According to rev-vdW-DF2, NbV3Se6Te2 (P3m1, #156) has a magnetization M of 0.21 Bohr magnetons per atom.
According to r²SCAN, TlAlPAs (Pmm2, #25) (fixed InAlPAs cell) has a mean distance to the closest neighbouring atom of 2.471 Å and an average distance from the Tl site to its 4 nearest neighbors of 2.583 Å.
According to SevenNet-0 (machine-learned potential), UNI (P4/nmm, #129) (remark: doubtful: it includes the strain energy of another functional's geometry) has an E_f of -1.43 eV per atom.
At the r²SCAN level, Cd2HgZnSe4 (Ima2, #46) shows a hole conductivity effective mass (directional harmonic mean) of 0.173 m_e and an energy per atom referenced to the Amm2 atomic arrangement of -1.523 meV/atom.
At the HSE level, GdAgOTe (P4/nmm, #129) shows a magnetization M of 1.75 Bohr magnetons per atom.
According to rev-vdW-DF2, MgCdSn4O6 (Pm, #6) ((001) biaxial strain, ε = +2%) has an atomic volume of 18.4 Å³/atom.
At the GGA-PBEsol level, FeCoSi (P3m1, #156) shows a density of 7.481 g/cm^3, a mean distance to the closest neighbouring atom of 2.364 Å, a lattice constant a of 3.901 Å, a c-axis length of 4.813 Å and an average distance from the Si site to its 14 nearest neighbors of 2.561 Å.
At the r²SCAN+SOC level, Pd2AgSn (P4/mmm) shows an atomic volume of 16.9 Å³/atom.
According to HSE, PbZrP2O8 (C2/m, #12) (fixed BaZrP2O8 cell) (remark: doubtful) has an electron band mass of 1.17 m_e.
At the r²SCAN level, Ti2PdAuGa4 (Amm2, #38) (fixed Sc2PdAuGa4 cell) shows a N(E) within ~0.2 eV of EF of 0.635 states/eV per atom.
At the r²SCAN level, Hf2GaC (R3m, #160) (at 2 GPa) shows a relative volume variation of -1.327 %.
According to r²SCAN, Nb2Ni5Pd5 (Pmmm) has an atomic volume of 13.5 Å³/atom.
At the PBEsol+U level, SrSiVSbO8 (P3, #143) shows a calculated energy band gap of 2.80 eV.
According to PET-OMAD-S (machine-learned potential), As2Te5 (C2/m, #12) (remark: doubtful: it includes the strain energy of another functional's geometry) has an E_f of 0.06 eV per atom.
According to vdW-DF2, tetragonal SrMoO4 (at 12 GPa) (remark: doubtful) has a hole conductivity effective mass (directional harmonic mean) of 2.351 m_e.
At the GGA-PBEsol level, As2S2Se (Immm, #71) shows an E_f of -0.05 eV per atom.
According to r²SCAN, Cs4ZnCdSb2H2 (Pm, #6) (uniaxial [001] strain of -0.5%) has a total energy per atom referenced to zero strain of 0.053 meV/atom and an axial stress under uniaxial loading (tensile positive) of -0.066 GPa.
According to rVV10, C16H12N8S2 (P-1, #2) (remark: doubtful) has a hole conductivity effective mass (directional harmonic mean) of 3.088 m_e.
At the r²SCAN level, InGaV2O8 (P-1) shows a calculated energy band gap of 2.21 eV.
At the HSEsol level, Mn3WO6 (R-3) (remark: not the ground state) shows a largest local magnetic moment (spin contribution) of 4.554 μ_B and a median energy of optical transitions of 7.101 eV. As measured, Mn3WO6 (Ni3TeO6-type, R3) has an ordered moment of 4.4 μB (for Mn, 5 K, neutron powder diffraction).
At the OFR2 level, Mo4C3 (R-3m, #166) shows a calculated energy band gap of 0.00 eV.
At the HSE level, Cu2CdGeTe4 (I-4) (-4.5% biaxial strain in the (001) plane, other dimensions held) shows a calculated energy band gap of 0.49 eV.
According to r²SCAN, NbRu3O8 (C2/m, #12) ((001) biaxial strain, ε = +2%) has an atomic volume of 10.9 Å³/atom.
According to HSE, MgC2 (P42/mnm, #136) ((110) biaxial strain, ε = +0.75%) has an atomic volume of 12.9 Å³/atom.
According to DFT-LDA, Cr2NbTe6 (P-31m, #162) (remark: not the ground state) has a calculated energy band gap of 0.00 eV.
At the r²SCAN+D3(BJ) level, Ca2Al2Te5 (P-3m1, #164) ((0001) biaxial strain, ε = +1.6%) shows a total energy per atom referenced to zero strain of 3.733 meV/atom and a ⟨σ∥⟩ (tension positive) of 1.143 GPa.
At the SevenNet-0 (machine-learned potential) level, Cd3Hg4Se2Te5 (R3m) shows an E_f of -0.34 eV per atom.
At the MEAM (force field) level, V2Pt3 (Immm, #71) (at 3 GPa) shows an atomic volume of 14.1 Å³/atom.
According to HSE, Ni3Sb2 (Ibam, #72) has a calculated energy band gap of 0.00 eV.
According to MACE-MPA-0 (machine-learned potential), Hf5Fe4Ge (P4/mmm, #123) (remark: without LO-TO splitting) has a top zone-centre optical mode of 233 cm⁻¹.
At the r²SCAN level, Hg3Be2S5 (R3m, #160) (uniaxial [0001] strain of -2%) shows a hole conductivity effective mass (directional harmonic mean) of 0.302 m_e, a total energy per atom referenced to zero strain of 3.189 meV/atom and an axial stress under uniaxial loading (tensile positive) of -2.359 GPa.
According to GGA-PBEsol, ZrMn2Pd9 (P4/mmm, #123) (uniaxially strained by +2.4% along [100], zero transverse strain) has a calculated energy band gap of 0.00 eV.